DFT results

In the lab, unstrained GaSe (P63/mmc) shows a volume of 24.13 Å³/atom (diffraction). With DFT (LDA), we obtain for 3R-gallium selenide (uniaxial strain ∥ [1-100]: -1%) a cell volume per atom of 23.3 Å3/atom.

With DFT-PBEsol, we obtain for Hg2PbGeP4 (I-4) a cell volume per atom of 24.2 Å3/atom.

With GAM, we obtain for barium gold tin telluride (BaAu2SnTe4) (I222) (remark: doubtful: it relaxed to a cell whose proportions differ from the given one's by over 8%) a cell volume per atom of 40.1 Å3/atom.

As measured, Li2Te (Fm-3m) has a volume of 22.93 Å³/atom (diffraction). Calculations on lithium telluride (Li2Te) (P4/nmm) with SG4 yield a cell volume per atom of 20.5 Å3/atom.

Calculations on Zn2SnSiN4 (I-4) (under biaxial strain of +1% in the (001) plane) with DFT-PBEsol yield a cell volume per atom of 11.8 Å3/atom.

Calculations on Cs2Ac2SeS3 (Pm) (uniaxial strain ∥ [100]: +1.6%) with DFT-PBEsol yield a cell volume per atom of 34.9 Å3/atom.

With optB88-vdW, we obtain for cesium lithium antimonide (Cs2LiSb) (F-43m) a cell volume per atom of 38.3 Å3/atom.

Calculations on zinc metagermanate (ZnGeO3) (R32) with DFT-r2SCAN yield a cell volume per atom of 9.8 Å3/atom.

With DFT-HSE06, we obtain for Mo4S7Te (R3m) a cell volume per atom of 18.9 Å3/atom.

Calculations on Ca4SnP (P4/mmm) with DFT (LDA) yield a cell volume per atom of 28.9 Å3/atom.

Calculations on SrMgAgSn2 (I-4m2) (-3% uniaxial strain along [001]) with DFT-r2SCAN yield a cell volume per atom of 26.2 Å3/atom.

Calculations on the Cr-Ir-Zn compound CrIr2Zn (Cmmm) with MACE-MPA-0 (machine-learned potential) yield a cell volume per atom of 13.7 Å3/atom.

Calculations on sodium lithium antimonide (Na5LiSb2) (P4/mmm) with DFT-r2SCAN yield a cell volume per atom of 25.1 Å3/atom.

With DFT-PBEsol, we obtain for InLuZn (P-62m) a cell volume per atom of 20.5 Å3/atom.

Calculations on Si5C3Ge2 (I-4m2) (under biaxial strain of -1.6% in the (001) plane) with GFN1-xTB (tight binding) yield a cell volume per atom of 14.9 Å3/atom.

With DFT-HSE06, we obtain for TiRu2Ge (Fm-3m) a cell volume per atom of 13.6 Å3/atom.

With r2SCAN+D3(BJ)-ATM, we obtain for SrTaNO2 (P4mm) a cell volume per atom of 13.4 Å3/atom.

Calculations on La3Te2S (P-3m1) with DFT (LDA) yield a cell volume per atom of 29.1 Å3/atom.

With DFT-PBEsol, we obtain for the W-Mo-Pt compound WMoPt2 (P4/mmm) a cell volume per atom of 15.0 Å3/atom.

With DFT-PBEsol, we obtain for palladium thallium fluoride (PdTl2F6) (Fm-3m) (uniaxial strain ∥ [110]: -2.25%) a cell volume per atom of 17.1 Å3/atom.

In the lab, unstrained Al2Se3 (Cc) shows a volume of 24.63 Å³/atom (diffraction). Calculations on aluminum selenide (Al2Se3) (Cc) (under biaxial strain of -1% in the (001) plane) with DFT-PBEsol yield a cell volume per atom of 24.1 Å3/atom.

With PET-OMAD-S (machine-learned potential), we obtain for NaAgHgSiSeTe3 (P1) a cell volume per atom of 29.3 Å3/atom.

With PET-OMat-S (machine-learned potential), we obtain for copper silicide (Cu4Si) (I-42m) a cell volume per atom of 13.5 Å3/atom.

With PET-MAD-S 1.6+D3(BJ) (machine-learned potential), we obtain for Na3LiH4Se4 (P1) (remark: doubtful) a cell volume per atom of 21.9 Å3/atom.

With GFN1-xTB (tight binding), we obtain for beryllium copper chloride (BeCu2Cl4) (I-42m) (pressurized to 16 GPa) (remark: doubtful: it relaxed to a cell whose proportions differ from the given one's by over 8%) a cell volume per atom of 15.5 Å3/atom.

Experiment gives Sb2Te3 (R-3m) a volume of 31.24 Å³/atom (diffraction). With PET-OMat-S (machine-learned potential), we obtain for antimony(III) telluride (Sb2Te3) (I41md) a cell volume per atom of 38.3 Å3/atom.

Calculations on Zn6S5Te (Cm) (uniaxial strain ∥ [010]: +1%) with DFT-HSE06 yield a cell volume per atom of 21.4 Å3/atom.

With DFT-HSE06, we obtain for the Lu-Au-Sn compound LuAu4Sn (P6/mmm) a cell volume per atom of 20.3 Å3/atom.

When AlOCl (Pmmn) is measured, the volume is 16.71 Å³/atom (diffraction). With DFT (LDA), we obtain for aluminium oxychloride (AlOCl) (Pmmn) a cell volume per atom of 14.3 Å3/atom.

Calculations on the Ta-Ni-In compound TaNi6In (P4/mmm) with MACE-MPA-0 (machine-learned potential) yield a cell volume per atom of 12.7 Å3/atom.

Calculations on hafnium zirconium niobium nitride (Hf2Zr3NbN6) (P-62m) with DFT-PBEsol yield a cell volume per atom of 11.4 Å3/atom.

Experimentally, TaIr3 (Pm-3m) at ambient pressure has a volume of 14.67 Å³/atom (diffraction). Calculations on L12 TaIr3 (Pm-3m) (pressurized to 2 GPa) with DFT-PBEsol yield a cell volume per atom of 14.6 Å3/atom.